Simulation summary

r2SCAN meta-GGA predicts that W<sub>3</sub>Nb<sub>5</sub> (#123) (remark: metallic, and in good metals electrons carry most of the heat) has a κ<sub>el</sub> at 300 K from the Wiedemann–Franz relation of 71 W/m·K, a ratio of bulk modulus to shear modulus of 4.07, a longitudinal wave velocity of 4.86 km s⁻¹, a transverse elastic wave velocity v<sub>t</sub> of 2.09 km s⁻¹, an average sound speed v<sub>avg</sub> of 2.36 km s⁻¹, a characteristic Debye temperature Θ of 273 K and a glass limit of κ<sub>lat</sub> of 0.76 W/m·K.
r²SCAN+rVV10 gives RaSe2F10 (C2/c) an average volume of radium atoms by Bader partitioning of 26.1 Å³, an average volume of selenium atoms by Bader partitioning of 11.7 Å³ and an average volume of fluorine atoms by Bader partitioning of 13.8 Å³.
r2SCAN meta-GGA predicts that 193Ir Mössbauer spectroscopy of Ir<sub>2</sub>RhSr<sub>2</sub> (#71) has an Ir IS vs. Ir metal of 2.28 mm/s.
r2SCAN meta-GGA gives BaMg2AgAu4 (R-3m) a N(E<sub>F</sub>) including spin-orbit coupling of 0.28 per eV per atom.
r²SCAN+U gives Np<sub>3</sub>PtRb<sub>2</sub>O<sub>12</sub> (#166) a Np spin moment magnitude (with SOC) of 0.95 μ_B and a net spin moment with SOC of 0.95 μB per formula unit.
r2SCAN meta-GGA gives AlNi<sub>4</sub>Y<sub>4</sub> (#12) an average Bader charge of Y of 1.49 e, an average Bader charge of Ni of -1.65 e and an average Bader charge of Al of 0.64 e.
r2SCAN meta-GGA gives Ga<sub>6</sub>RhRuBa<sub>2</sub> (#71) a real part of the relative permittivity at 633 nm of 7.3 and an imaginary permittivity ε″ at 633 nm of 21.
r2SCAN meta-GGA gives ReThB<sub>4</sub> (#65) (remark: metallic, and in good metals electrons carry most of the heat) a ratio of bulk modulus to shear modulus of 1.25, a longitudinal wave velocity of 6.65 km s⁻¹, a transverse elastic wave velocity v<sub>t</sub> of 4.14 km s⁻¹, an average sound speed v<sub>avg</sub> of 4.56 km s⁻¹, a characteristic Debye temperature Θ of 608 K and a glass limit of κ<sub>lat</sub> of 1.7 W/m·K.
r²SCAN+rVV10 predicts that TiTlLi<sub>3</sub>Se<sub>4</sub> (#215) has a principal EFG component V<sub>zz</sub> at the Se site of 1.28 ×10²¹ V/m² and a η of the EFG at Se of 0.00.
r2SCAN meta-GGA gives Cr<sub>4</sub>MnAgS<sub>8</sub> (#216) a σ<sub>abs</sub>/V for a small spherical nanoparticle in water at λ = 400–700 nm of 8.8 μm²/μm³ and a σ<sub>abs</sub>/V for a small spherical nanoparticle in water at λ = 700–1350 nm of 2.6 μm²/μm³.
r2SCAN meta-GGA predicts that Nb<sub>2</sub>HgO<sub>6</sub> (#12) has a theoretical minimum direct energy gap of 3.10 eV and a theoretical band gap including spin-orbit coupling of 2.56 eV.
r²SCAN+U predicts that Rb3SrNp2O9 (P3m1) has a magnetic polarization J of 0.046 T.
r2SCAN meta-GGA gives Ti4TaN4 (I4/m) a bulk elastic modulus of 270 GPa.
r²SCAN+rVV10 predicts that As<sub>2</sub>Se<sub>3</sub> (#163) has a real part of the relative permittivity at 633 nm of 23 and an imaginary permittivity ε″ at 633 nm of 32.
r²SCAN+rVV10 predicts that MnZn<sub>4</sub>Te<sub>5</sub> (#8) has a first-neighbor distance r(Zn–Te) of 2.63 angstrom and a first-neighbor distance r(Mn–Te) of 2.70 angstrom.
r2SCAN meta-GGA predicts that PdPtAu2 (R3m) has a σ<sub>abs</sub>/V for a small spherical nanoparticle in water at λ = 400–700 nm of 19 μm²/μm³ and a σ<sub>abs</sub>/V for a small spherical nanoparticle in water at λ = 700–1350 nm of 4.2 μm²/μm³.
r2SCAN meta-GGA predicts that Ba5In (C2/m) has a logarithmic volume derivative of the magnetic moment of 0.15 and a hydrostatic bulk modulus of 9.7 GPa.
r2SCAN meta-GGA predicts that Ti2Sn (P63/mmc) has a G-modulus of 67.0 GPa, a modulus of elasticity of 170 GPa, a Poisson's ratio of 0.27, a density of 6.52 g/cm3, a hydrostatic bulk modulus of 122 GPa and a universal anisotropy index (5G_V/G<sub>R</sub> + K<sub>V</sub>/K<sub>R</sub> − 6) of 0.36.
r2SCAN meta-GGA gives Y2Au5F21 (P2/c) a mean atomic volume of 15.2 Å3/atom. In the lab, Y2Au5F21 (P2/c) shows a volume of 15.16 Å³/atom (diffraction).
r²SCAN+U+rVV10 predicts that C2H9FeNO7P2 (P-1) has an elastic modulus c<sub>24</sub> of 5.4 GPa, an elastic modulus c<sub>25</sub> of -5.7 GPa, an elastic modulus c<sub>26</sub> of 5.0 GPa, an elastic modulus c<sub>34</sub> of -7.5 GPa, an elastic modulus c<sub>35</sub> of -6.2 GPa and an elastic modulus c<sub>36</sub> of -2.0 GPa.
r²SCAN+rVV10 gives C<sub>8</sub>H<sub>11</sub>ClCoN<sub>3</sub>O<sub>5</sub>P (#12) an average volume of chlorine atoms by Bader partitioning of 27.8 Å³.
r²SCAN+rVV10 gives La<sub>6</sub>As<sub>2</sub>PTe<sub>3</sub> (#12) an ε<sub>2</sub>^inter(3 eV) of 5.8 and an ε<sub>2</sub>^inter(5 eV) of 8.6.
r2SCAN meta-GGA gives Y<sub>2</sub>CaS<sub>4</sub> (#62) a G-modulus of 32.6 GPa, a modulus of elasticity of 84.0 GPa, a Poisson's ratio of 0.29, a density of 3.46 g/cm3, a hydrostatic bulk modulus of 66.3 GPa and a universal anisotropy index (5G_V/G<sub>R</sub> + K<sub>V</sub>/K<sub>R</sub> − 6) of 0.70. As measured, Y2CaS4 (Pnma) has a density of 3.48 g/cm³ (Yb3S4 type, low-temperature modification, X-ray).
r²SCAN+rVV10 gives BiRbTeSe (#160) an E<sub>form</sub> of -0.80 eV atom⁻¹.
r2SCAN meta-GGA gives Gd<sub>2</sub>O<sub>5</sub>C (#40) a first-neighbor distance r(C–O) of 1.27 angstrom and a first-neighbor distance r(Gd–O) of 2.31 angstrom.
r²SCAN+rVV10 gives C<sub>4</sub>H<sub>6</sub>HgN<sub>8</sub> (#88) a n(Hg 5d) per atom summed over filled states of 9.9, a mercury 5d band centre (filled states only, valence band top at zero) of -4.82 eV, a n(C 2p) per atom summed over filled states of 2.7, a carbon 2p band centre (filled states only, valence band top at zero) of -4.27 eV, a n(N 2p) per atom summed over filled states of 3.4 and a nitrogen 2p band centre (filled states only, valence band top at zero) of -3.58 eV.
r2SCAN meta-GGA predicts that Lu5In3O (I4/mcm) has a worst-axis resistivity scaling figure of merit ρ<sub>0</sub> × λ of 75.2 ×10⁻¹⁶ Ω m².
r2SCAN meta-GGA gives Li13Si4 (Pbam) an average Bader charge of Li of 0.84 e and an average Bader charge of Si of -2.74 e.
r2SCAN meta-GGA gives Rb2NaNbOF5 (I4mm) an energy above the convex hull of 5 meV atom⁻¹, an E<sub>coh</sub> per atom of 4.71 eV atom⁻¹ and a density of 4.11 g/cm3.
r2SCAN meta-GGA predicts that Sr6RhGa (Amm2) has an average volume of strontium atoms by Bader partitioning of 44.0 Å³, an average volume of rhodium atoms by Bader partitioning of 40.1 Å³ and an average volume of gallium atoms by Bader partitioning of 39.1 Å³.
r²SCAN+rVV10 predicts that C<sub>16</sub>H<sub>16</sub>O<sub>3</sub> (#2) has a m<sub>h</sub>* (6° from b) of 7.2 mₑ and a hole effective mass at 19 degrees from the direction perpendicular to the ab plane of 42 mₑ.
r2SCAN meta-GGA gives In<sub>11</sub>Ni<sub>6</sub>La<sub>5</sub> (#65) (remark: metallic, and in good metals electrons carry most of the heat) a ratio of bulk modulus to shear modulus of 1.94, a longitudinal wave velocity of 4.12 km s⁻¹, a transverse elastic wave velocity v<sub>t</sub> of 2.28 km s⁻¹, an average sound speed v<sub>avg</sub> of 2.54 km s⁻¹, a characteristic Debye temperature Θ of 270 K and a glass limit of κ<sub>lat</sub> of 0.62 W/m·K.